Al2Ga3N3As2 (C2) by HLE17 → mean electron mass 0.14 electron masses
Mg₂FeO₄ (Cmmm), parallel spin alignment by WC → net moment 0.29 μB per atom
LaFeCN (P4/nmm) by r2SCAN meta-GGA → volume 12.2 Å³ per atom
NaLi₂Rh₃Te₆ (R3̄) by HSE06 hybrid DFT → energy of formation -0.79 eV per atom
Ta₄PdCu (P4/mmm) by DFT (PBEsol) (remark: doubtful) → density of states within about 0.2 eV of the Fermi level 0.988 states/eV per atom
Ag2InAlSSe3 (P1) by PET-OMAD-S (machine-learned potential) → energy of formation -0.50 eV per atom
Pb₃SnSe₄ (I4/mmm) by GFN1-xTB (tight binding) → volume 25.0 Å³ per atom
Zr₂PtS₆ (P3̄m1) by HSE06+D3(BJ) → mean electron mass 0.56 electron masses
ScTiNb2Si2 (Ima2) by HSE06 hybrid DFT → energy of formation -0.67 eV per atom
MgTlO6Br (P312) by DFT (PBEsol) → elastic constant C33 170.0 GPa, elastic constant C44 28.26 GPa, Poisson's ratio (Hill average) 0.336, longitudinal speed of sound in a polycrystal 5.253 km/s, transverse speed of sound in a polycrystal 2.612 km/s, elastic Debye temperature 385.4 K
AgAlGeS₄ (I4̄), [001] axis strained uniaxially by +2% by HSE06+BSE → binding energy of the lowest direct exciton 0.428 eV, reflectance at 589 nm 19.76 %, refractive index at 589 nm 2.600
C₂N₂S₂Se (Pnma), biaxially strained by +1.2% in the (001) plane by r²SCAN+D3(BJ)-ATM → volume 19.6 Å³ per atom [measured: unstrained C2N2S2Se (Pnma): volume 20.39 Å³/atom (diffraction)]
Ta₅Mo (Cmmm), external pressure of 16 GPa by r2SCAN meta-GGA → lattice constant a 4.549 Å, lattice constant b 13.64 Å, lattice constant c 3.194 Å, density 16.77 g/cm³, mean distance to the nearest neighbour 2.746 Å, shortest distance from Mo to its first shell of neighbours 2.711 Å
Sc₂Si₃ (Immm) by optPBE-vdW (remark: doubtful: it includes the strain energy of another functional's geometry) → energy of formation -0.60 eV per atom
MgCdHg₂S₄ (Pmm2), keeping the MgCdHg₂Se₄ lattice by B3LYP → calculated smallest direct gap 1.567 eV
PbH₂S₂ (P3̄m1) by rVV10 → bulk modulus 20 GPa